We ran r2SCAN+rVV10 on the (010) surface of PtGeS [Pca21] and found that its VBM depth below vacuum is 5.87 eV.
When the (100) surface of La3TiO [Pm-3m] is calculated with r2SCAN+rVV10, the γ_surf is 1.04 J m-2.
We ran r2SCAN+rVV10 on Ca6Hg5Tl [Immm] and found that its elongation of the crystal's equilibrium form is 1, its equilibrium morphology flatness is 1.009, its weighted surface energy of the Wulff shape is 0.83 J m-2, its formation energy of a 5-nanometer particle is -0.428 eV/atom and its particle sphericity from the Wulff construction is 0.93.
When V2SnC MAX phase [P63/mmc] is calculated with r2SCAN meta-GGA, the elongation of the crystal's equilibrium form is 1.07, the equilibrium morphology flatness is 1, the weighted surface energy of the Wulff shape is 1.606 J m-2, the formation energy of a 5-nanometer particle is -0.213 eV/atom and the particle sphericity from the Wulff construction is 0.95.
We ran HSE06 hybrid DFT on MnMg2F6 [P-31m, #162] and found that its theoretical VBM–CBM gap is 6.14 eV.
We ran r2SCAN meta-GGA on the (110) face of SnCd8Be7Si16As32 [I-4, #82] and found that its γ_surf is 0.62 J m-2.
We ran r2SCAN meta-GGA on Rh14Ni [P42/mnm, #136] and found that its total magnetic moment per atom is 0.91 μB/atom.
We ran r2SCAN+rVV10 on La3Sb2P [P-3m1, #164] (spin polarization neglected) and found that its volumetric mass density is 5.93 g/cc, its atomization energy per atom is 5.23 eV/atom and its N(E_F) is 0.083 per eV per atom.
We ran r2SCAN+rVV10 on AgAl2AsSe2 [I-4m2] and found that its incompressibility is 66 GPa.
We ran r2SCAN meta-GGA on rhombohedral Al4C3 and found that its electron density-of-states effective mass is 0.99 m₀, its hole DOS mass is 3.97 m₀, its closest approach in energy of the next band to the lowest conduction band in the vicinity of the CBM is 1.11 eV, its electron effective mass in the lightest direction is 0.28 m₀, its electron effective mass in the heaviest direction is 1.15 m₀ and its magnitude of the exchange splitting of the conduction band edge is 0.00 eV.
When ZnHg3Te4 [I-42m, #121] is calculated with r2SCANh, the formation energy per atom is -0.33 eV/atom.
We ran PBE0 on Zr3SiO8 [I-42m, #121] and found that its theoretical direct band gap is 6.68 eV, its volumetric mass density is 5.59 g/cc and its energy above the convex hull of competing phases is 53 meV atom⁻¹.
We ran r2SCAN meta-GGA on LaPt6B2 [R-3m] and found that its total magnetic moment per atom is 0.00 μB/atom.
When CdYCsSe3 [Cmcm, #63] is calculated with HSE06+D3, the volume per atom is 29.7 Å³/atom. In the lab, it shows a volume of 30.91 Å³/atom (153 K, diffraction).
We ran DFT (PBEsol) on Ga8Pt2Co3 [Cmmm, #65] and found that its formation energy per atom is -0.41 eV/atom.
We ran r2SCAN meta-GGA on CuSeO3 [P-1, #2] and found that its volumetric mass density is 4.67 g/cc, its energy above the convex hull of competing phases is -5 meV atom⁻¹ and its atomization energy per atom is 3.78 eV/atom.
We ran r2SCAN meta-GGA on an isolated Ca solute atom in CoGe2 [Cmce, #64] and found that its solution energy of Ca relative to its pure element is 0.16 eV, its solution energy of Ca referenced to its chemical potential at saturation is 1.84 eV and its relaxation volume of the Ca solute is 10.9 Å^3.
When CdAgLaP2 [P3m1, #156] is calculated with HSE06 hybrid DFT, the theoretical direct band gap is 1.51 eV and the theoretical E_gap with SO coupling is 1.15 eV.
When interstitial Li in Ba5Ga6O14 [Cmc21] is calculated with r2SCAN meta-GGA, the volume occupied by a single inserted Li atom is 10.7 Å^3 and the change in total magnetization of the cell upon insertion of one Li atom is 0.00 Bohr magnetons.
When CuSi2P3 [Cc, #9] is calculated with r2SCAN+rVV10, the volumetric mass density is 3.32 g/cc, the energy above the convex hull of competing phases is -103 meV atom⁻¹ and the atomization energy per atom is 4.34 eV/atom.
When Sn5Te6 [R-3m, #166] is calculated with HSE06 hybrid DFT, the total magnetic moment per atom is 0.00 μB/atom.
When stannite CdCu2SiTe4 is calculated with r2SCAN+rVV10, the elongation of the crystal's equilibrium form is 1, the equilibrium morphology flatness is 1.25, the largest {hkl} Wulff area fraction is 42 %, the weighted surface energy of the Wulff shape is 0.53 J m-2, the formation energy of a 5-nanometer particle is -0.090 eV/atom and the particle sphericity from the Wulff construction is 0.95.
We ran r2SCAN+rVV10 on Ta2CrS6 [C2/m, #12] and found that its interlayer sliding barrier is 2.38 meV Å⁻² and its energy barrier for interlayer sliding at the more resistant gap if two exist is 2.38 meV Å⁻².
We ran r2SCAN+D4 on GaB15Se16 [Cm, #8] and found that its incompressibility is 47 GPa.